First-principles data

Cs$_4$Au$_6$S$_5$ in P31m, -1% uniaxial strain along [11-20] by DFT (PBEsol) → mean atomic volume 32.0 Å^3/atom [measured: unstrained Cs4Au6S5 (P31m): volume 32.04 Å³/atom (diffraction)]
V$_5$CN$_4$ in R$\bar{3}$m, at 6 GPa by DFT (PBEsol) → mean atomic volume 8.4 Å^3/atom
ordered ZrSe$_{1.5}$S$_{0.5}$, atomically thin sheet, -3% biaxial strain in its plane by MS2 → hole effective mass (harmonic mean over directions) 0.191 m0, energy relative to the unstrained structure 22.14 meV/atom, mean in-plane stress (σ$_{xx}$ + σ$_{yy}$)/2 (negative in compression) -2.904 N/m
V2H in C2/m, -1.5% biaxial strain in the (001) plane by PET-MAD-S 1.6 (machine-learned potential) → energy relative to the unstrained structure 2.958 meV/atom, average in-plane stress (tensile positive) -3.351 GPa
CdHg4STe4 in Imm2 by MACE-MPA-0+D3(BJ) (machine-learned potential) → ΔH$_f$ -0.18 eV per atom
MnVO$_4$ in Pmn2$_1$, +6.75% shear strain between [100] and [001] by DFT (r2SCAN) → N(E) within ~0.4 eV of E$_F$ 0.232 states/eV per atom, degree of spin polarisation around E$_F$ 99.70 %, largest single-site spin moment (m$_{max}$) 2.942 μ_B
BaPbHf$_2$O$_6$ in Pmm2, +1.6% uniaxial strain along [001] by SCAN (remark: doubtful) → hole effective mass (harmonic mean over directions) 1.802 m0
ScInAlN$_3$ in P3m1, +1% biaxial strain in the (0001) plane by GW (G0W0 from PBE) → calculated direct gap E$_g$,dir 3.329 eV
LaFe$_3$Si$_2$ in P6/mmm, +2.4% biaxial strain in the (0001) plane by DFT (PBE) (remark: doubtful) → lattice parameter c 3.621 Å, out-of-plane strain ε$_⊥$ for the (0001) orientation -2.178 %
Ga$_3$As$_2$Sb in Imm2, -3% biaxial strain in the (100) plane by DFT (PBEsol) → lowest q = 0 optical phonon frequency ν$_{opt}$ (minus sign if imaginary) 55.58 cm-1
ordered ZnS$_{0.5}$Se$_{0.25}$Te$_{0.25}$ in Pmm2, -2% biaxial strain in the (010) plane by DFT (PBEsol) (remark: doubtful) → hole effective mass (harmonic mean over directions) 0.276 m0
CrBr$_2$ in P$\bar{3}$m1 by hybrid DFT (HSE06) → calculated E$_{gap}$ 0.00 eV
ordered Hg$_{0.5}$Mg$_{0.5}$Se in P3m1 by DFT (r2SCAN) → calculated direct gap E$_g$,dir 0.167 eV
GeBi$_2$Se$_2$Te$_2$ in Imm2 by DFT (r2SCAN) → mean atomic volume 32.1 Å^3/atom
YCr5Fe7 in Imm2, -2% biaxial strain in the (001) plane by DFT (PBEsol) → lattice parameter a 4.562 Å, lattice constant b 7.944 Å, lattice parameter c 8.289 Å, mass density 8.178 g/cc, mean nearest-neighbor separation 2.306 Å, shortest bond length from Cr to its first coordination sphere 2.146 Å
InTe, atomically thin sheet by DFT (PBEsol) → calculated direct gap E$_g$,dir 1.660 eV
Cd$_6$S$_3$Se$_2$Te in P4/mmm, on the lattice of Sn6S3Se2Te by DFT (PBE) (remark: doubtful) → N(E) within ~0.4 eV of E$_F$ 0.230 states/eV per atom
Sn3Pb3C4Ge2 in P3m1 by rev-vdW-DF2 → mean atomic volume 21.4 Å^3/atom
Ni$_4$TiSiO$_8$ in F$\bar{4}$3m by DFT (PBEsol) → total magnetic moment per atom 0.57 μ_B/atom
CoCu$_3$ in Fm$\bar{3}$m by PET-OMat-S (machine-learned potential) → ΔH$_f$ 0.20 eV per atom
ordered CdS$_{0.5}$Se$_{0.5}$ in P3m1, at 1 GPa by SevenNet-l3i5 (machine-learned potential) → mean atomic volume 27.5 Å^3/atom
B2 IrAl in Pm-3m by LDA (VWN) → mean Fermi velocity ⟨v$_F$⟩ 4.257 10⁵ m/s, free-carrier plasma energy averaged over all directions 4.436 eV, (ρλ)_avg over directions 22.41 10⁻¹⁶ Ω m²
WO$_3$ in Pm$\bar{3}$m by DFT (PBEsol) → total energy with respect to the P21/c structure 20.96 meV/atom
bronze-phase TiO$_2$, +0.75% biaxial strain in the (100) plane by DFT (PBEsol) → mean atomic volume 11.9 Å^3/atom [measured: unstrained TiO2 (P42/mnm): volume 10.38 Å³/atom (diffraction)]